Calculated properties

Within DFT-PBEsol, rock-salt LuBi (space group Fm-3m) (+1.6% uniaxial strain along [111], other dimensions held) is found to have a density of states N(E) averaged over approximately EF ± 0.2 eV of 0.152 states/eV per atom, an average Fermi velocity of 7.456 10⁵ m/s, an elastic strain energy of 1.873 meV/atom and an applied uniaxial stress (σ > 0 for tension) of 1.437 GPa.

In experiments on CoPd (alloy, Fm-3m), the ordered moment is 2 μB (for Co, neutron diffuse scattering). Within DFT-PBEsol, CoPd (space group R-3m) is found to have a density of states N(E) averaged over approximately EF ± 0.4 eV of 1.203 states/eV per atom, a spin polarization near EF of -73.87 % and a largest atomic spin magnetic moment of 1.994 μ_B.

Within DFT-PBEsol, AgAlPdTi (space group No. 216) is found to have a density of states N(E) averaged over approximately EF ± 0.2 eV of 0.539 states/eV per atom and an average Fermi velocity of 2.411 10⁵ m/s.

Within PET-OMAD-S (machine-learned potential), Mo₃Si₅Ti₃ (space group No. 8) is found to have a V/N of 14.9 A^3/atom.